Simulation summary

r2SCAN-L predicts that cuprous chromite (CuCrO<sub>2</sub>) (C2/m, No. 12) has a largest local spin magnetic moment μ<sub>spin</sub> of 2.710 μB. In the lab, CuCrO2 (R-3m) shows an ordered moment of 2.8 μB (for Cr, give or take 0.2, the largest moment of an elliptical helix, at 5 K, by neutron diffraction, on a single crystal).
PBEsol predicts that WMoSi<sub>3</sub>C<sub>5</sub> (Cm, No. 8) has a heat of formation of 0.34 eV per atom.
LDA predicts that the neutral Ac self-interstitial in AcLiSbH (P3m1, No. 156) (32 atoms per supercell, pure elements as reference) (remark: doubtful: it includes the strain energy of another functional's geometry) has a formation energy of 5.05 eV.
PBEsol predicts that Bi substituting for Fe in cesium iron bromide Cs<sub>3</sub>FeBr<sub>5</sub> (I4/mcm, No. 140) (sublattice concentration 1/4) has a total spin moment per cell of 13 μB and a largest local spin magnetic moment μ<sub>spin</sub> of 3.363 μB.
SevenNet-0 (machine-learned potential) predicts that CrMnBa<sub>2</sub>P<sub>4</sub>O<sub>14</sub> (P1, No. 1) has a bulk modulus B<sub>0</sub> of 47 GPa.
HSE06 predicts that ordered CoSeBr<sub>0.75</sub>Cl<sub>0.25</sub> (P1, No. 1) has a theoretical VBM–CBM gap of 1.93 eV.
rVV10 gives ordered HfSe<sub>1.25</sub>Te<sub>0.75</sub> (Pm, No. 6) a heat of formation of -1.07 eV per atom.
r2SCAN+rVV10 predicts that Ca<sub>4</sub>PdAg intermetallic (P4/mcc, No. 124) has a near-Fermi-level density of states (DOS, window half-width ≈ 0.4 eV) of 0.691 states/eV per atom.
rev-vdW-DF2 predicts that Hf2TiSnTe5S3 (Pm) has a near-Fermi-level density of states (DOS, window half-width ≈ 0.4 eV) of 0.405 states/eV per atom and an energy of mixing ΔE<sub>mix</sub> (reference states: Hf<sub>2</sub>TiSnS<sub>8</sub> and Hf<sub>2</sub>TiSnTe<sub>8</sub>, both in space group P2/m) of 31.41 meV atom⁻¹.
LDA predicts that ε-HFeO<sub>2</sub> has a near-Fermi-level density of states (DOS, window half-width ≈ 0.2 eV) of 0.977 states/eV per atom, an electron spin polarization in an energy window around E<sub>F</sub> of -54.30 % and a largest local spin magnetic moment μ<sub>spin</sub> of 2.388 μB. Experiment gives HFeO2 (Pnma) an ordered moment of 4.45 μB (powder, for Fe, neutron diffraction).
vdW-DF2 gives the cesium neptunium bromide Cs<sub>2</sub>NpBr<sub>6</sub> (Fm-3m, No. 225) (remark: not the ground state) a theoretical width of the largest electronic gap close to E<sub>F</sub> of 0.419 eV and a theoretical energy gap between occupied and unoccupied states of 0.000 eV.
PBEsol gives the (100) surface of RuCoNi (I4mm) (10.2 Å film) (remark: doubtful) a total magnetic moment per atom of 0.63 μB/atom.
HISS predicts that NbRh5Si (P4/mmm) has a near-Fermi-level density of states (DOS, window half-width ≈ 0.4 eV) of 0.474 states/eV per atom.
r2SCAN predicts that the tin germanide SnGe<sub>13</sub> (P1, No. 1) has a near-Fermi-level density of states (DOS, window half-width ≈ 0.4 eV) of 0.025 states/eV per atom.
PBEsol predicts that a neutral S-on-Bi antisite in Bi<sub>2</sub>ScS<sub>4</sub>Br (C2/m, No. 12) (48 atoms per supercell, pure elements as reference) (remark: doubtful: it relaxed to a cell whose proportions differ from the given one's by over 8%) has a formation energy of 2.69 eV.
HSE06 gives the (001) surface of Ti5MnIr6 (P2/m) (6.6 Å film) (remark: not the ground state) a vacuum work function of 4.76 eV.
vdW-DF gives Bi substituting for Sb (site 4 of 4) in Ga5AlAs2Sb4 (Pmm2) (1 in 8) (remark: doubtful: it includes the strain energy of another functional's geometry) a substitutional energy of 0.52 eV.
r2SCAN+D3(BJ) predicts that a neutral F vacancy in ZrP2O6F2 (P-3) (33-atom cell) (remark: doubtful) has a total spin moment per cell of 1 μB.
HSE06+D3 predicts that a 2D sheet of ordered MoS<sub>0.5</sub>Se<sub>0.5</sub>Te (C2/m, No. 12) (2-layer-thick film) has a mean nearest-neighbour distance of 2.515 Å, a separation of the outermost nuclei along the surface normal of 10.06 Å and an average interlayer distance d of 6.510 Å.
r2SCAN predicts that a (10-10)-oriented surface of Ti<sub>3</sub>MoRh<sub>2</sub> intermetallic (P-3m1, No. 164) (3.8 Å slab) has a near-Fermi-level density of states (DOS, window half-width ≈ 0.2 eV) of 0.935 states/eV per atom.
PBEsol predicts that Pt substituting for Ni (site 2 of 3) in CaHf<sub>2</sub>Ni<sub>9</sub> intermetallic (C2/m, No. 12) (sublattice concentration 1/27) (remark: doubtful: two programs disagree under PBEsol) has a total spin moment per cell of 1.329 μB.
PBEsol predicts that a (100)-oriented surface of Pt<sub>8</sub>Ag intermetallic (I4/mmm, No. 139) (10.1 Å slab) has a vacuum work function of 5.64 eV.
r2SCAN gives a (100)-oriented surface of hafnium molybdenum silicide Hf<sub>2</sub>MoSi<sub>2</sub> (P4/mbm, No. 127) (13.2 Å slab) a surface energy σ of 2.70 J/m^2.
r2SCAN+SOC predicts that a (010)-oriented surface of ScZnSn intermetallic (Pnma, No. 62) (8.6 Å slab) has a vacuum work function of 4.29 eV.